| compound | symmetry | case | theory | remark | result | observed |
|---|---|---|---|---|---|---|
| Zr₆AgIn | Pm3̄, #200 | - | r²SCAN | - | enthalpy of formation -0.2 eV atom⁻¹ | - |
| V₂MoRu | Fm3̄m, #225 | - | SG4 | - | density of states within about 0.2 eV of the Fermi energy 0.478 states/eV per atom | - |
| Ge₃Sn₃C₂ | Cm, #8 | - | PET-OMat-S (machine-learned potential) | without LO-TO splitting | highest Γ-point phonon frequency 569 cm-1 | - |
| PtAg₅ | Cmmm, #65 | - | PBEsol | - | Debye temperature (elastic) 246.5 K | - |
| CsRb₂MgBr₅ | Immm, #71 | -1.5% biaxial strain in the (100) plane | mBEEF | - | V/N 37 Å³/atom | - |
| Hg5S2SeTe2 | C2/m | - | r²SCAN-L | doubtful: it includes the strain energy of another functional's geometry | enthalpy of formation 0.0 eV atom⁻¹ | - |
| InAlGe2 | P4/mmm | on the lattice of InAlSn2 | SCAN | - | density of states within about 0.2 eV of the Fermi energy 0.451 states/eV per atom; ⟨vF⟩ 9.059 10⁵ m/s | - |
| BaSi₆N₈O | Imm2, #44 | -3.6% biaxial strain in the (001) plane | B3LYP | - | calculated VBM–CBM gap 6.1 eV | - |
| Ca₃NbO₄ | P2/c, #13 | - | PBEsol+DMFT | - | largest long-lived d-shell local moment in the paramagnetic state 0.532 Bohr magnetons; max. d-shell μ_inst 1.703 Bohr magnetons; quasiparticle mass renormalisation 2.038 | - |
| ScSbO₄ | Cmmm, #65 | - | vdW-DF-cx | - | direction-averaged hole mass mh (harmonic mean) 1.635 m₀ | - |
| RbCdIrBr₅Cl | P1, #1 | - | MACE-MPA-0+D3(BJ) (machine-learned potential) | - | arithmetic mean of the Voigt and Reuss shear moduli 6.30 GPa; isotropic Young's modulus in the Voigt–Reuss–Hill (VRH) scheme 16.37 GPa; largest normal-mode wavenumber at the simulation cell's Brillouin-zone center 293.5 cm-1; mixing enthalpy with respect to P312 RbCdIrCl₆ and P312 RbCdIrBr₆ -0.941 meV/atom; Voigt-Reuss-Hill Poisson ratio ν_VRH 0.299; aggregate compressional wave velocity VP 2.194 km s⁻¹ | - |
| YNaS₂ | P2/m, #10 | - | PBEsol | - | calculated VBM–CBM gap 2.2 eV | YNaS2 (R-3m): band gap = 4.01 eV (doped, band edge in photoluminescence excitation) |
| PdMn₇ | Fm3̄m, #225 | -3% biaxial strain in the (001) plane | HISS | - | calculated VBM–CBM gap 0.0 eV | - |
| Mg₆Hf₂ZrIn₃ | C2/m, #12 | - | PBEsol | - | V/N 21 Å³/atom | - |
| Y₃Rh₂Ag | P4/mmm, #123 | +1.5% biaxial strain in the (001) plane, other dimensions held | HSE06 | without LO-TO splitting | highest Γ-point phonon frequency 188 cm-1 | - |
| MgZnIn₄O₈ | F4̄3m, #216 | - | r²SCAN+rVV10 | - | V/N 13 Å³/atom | - |
| InAlSb₂ | P4̄m2, #115 | - | HSE06 | - | calculated VBM–CBM gap 1.2 eV | - |
| KNa2MgH5 | Immm | - | AM05 | - | enthalpy of formation -0.2 eV atom⁻¹ | - |
| triiron tetrasulfide | Fd3̄m, #227 | - | PBEsol | doubtful | density of states within about 0.4 eV of the Fermi energy 0.944 states/eV per atom; spin polarization P close to the Fermi level -34.50 %; maximum spin magnetic moment on a single atom 1.452 Bohr magnetons | - |
| MnAu5 | Cmmm | on the lattice of MnPd5 | PBEsol | - | net spin moment 0.7 μB per atom | - |
| HgBe4S5 | I-4m2 | -1% uniaxial strain along [110] | PBEsol | - | calculated minimum direct band gap 2.059 eV | - |
| ZrPbO₄ | I4₁/a, #88 | - | HISS | - | calculated minimum direct band gap 3.738 eV | - |
| Zn₃CdP₈ | P1, #1 | - | PBEsol | - | aggregate compressional wave velocity VP 5.755 km s⁻¹; shear sound speed (polycrystalline) 3.238 km s⁻¹; Debye temperature (elastic) 394.2 K | - |
| ilmenite-type calcium tin oxide | - | +2% biaxial strain in the (0001) plane | r²SCAN | - | lowest optical phonon frequency at Γ (imaginary shown as negative) 155.4 cm-1; direction-averaged optical dielectric constant 3.648; mean long-wavelength refractive index 1.910; birefringence (ne − no) -0.111 | - |